DFT results

| crystal | space group | functional | result | measured |
|---|---|---|---|---|
| NbVCN | P3m1, #156 | DFT-PBEsol | elastic modulus C13 134.0 GPa; elastic modulus C33 804.8 GPa; elastic modulus C44 146.6 GPa; direction-averaged ωp 4.171 eV; in-plane Drude plasma frequency 4.771 eV; intraband plasma frequency ωp (E ∥ c) 2.580 eV | - |
| La4BiSb3 | Pm-3m, #221 | PET-OMAD-S (machine-learned potential) | cell volume per atom 34.5 Å³/atom | - |
| PtAuCu6 | Fm-3m, #225 | DFT-PBEsol | cell volume per atom 12.6 Å³/atom | - |
| L12 Pt3Zn | - | PET-OMat-S (machine-learned potential) | cell volume per atom 15.1 Å³/atom | volume 14.75 Å³/atom (diffraction) |